{"formula": "GeMoO5", "sg": "Pmn2_1", "case": "uniaxial [010] strain of -1.5%", "xc": "LDA", "average DOS within approximately ±0.4 eV of the Fermi level [states/eV per atom]": 0.138}
{"formula": "BiSbS3", "sg": "C2", "xc": "optB88-vdW", "hole effective mass (harmonic mean over directions) [mₑ]": 0.628}
{"formula": "In3PSb2", "sg": "I4/mmm", "case": "+1.6% uniaxial strain along [100]", "xc": "PBE", "average DOS within approximately ±0.2 eV of the Fermi level [states/eV per atom]": 0.614, "energy relative to the unstrained structure [meV per atom]": 0.847, "uniaxial stress (+ tensile, − compressive) [GPa]": 0.617}
{"formula": "stannous selenide", "sg": "Cmcm", "case": "uniaxial [100] strain of -1.5%", "experiment": "unstrained SnSe (orthorhombic, Pnma): hole mass = 0.15 m_e (density-of-states)", "xc": "optB88-vdW", "hole effective mass (harmonic mean over directions) [mₑ]": 0.119}
{"formula": "pyrochlore lutetium dititanate", "xc": "PBE", "V/N [Å3/atom]": 11.6}
{"formula": "CdHgZnTe3", "sg": "Imm2", "case": "+3% biaxial strain in the (001) plane, other dimensions held", "xc": "Stillinger-Weber (force field)", "energy relative to the unstrained structure [meV per atom]": 17.80, "mean in-plane stress σ∥ (positive = tensile) [GPa]": 2.827}
{"formula": "zirconium(IV) selenide", "sg": "P-3m1", "experiment": "smallest direct gap = 1.61 eV", "xc": "HSE06", "remark": "doubtful: the step to a band edge, which was taken from another method's bands, may not hold here", "computed min. direct gap [eV]": 1.660}
{"formula": "alpha-chromium sesquioxide", "case": "+2% equibiaxial strain in (10-10)", "xc": "PBEsol", "remark": "doubtful", "hole effective mass (harmonic mean over directions) [mₑ]": 3.345}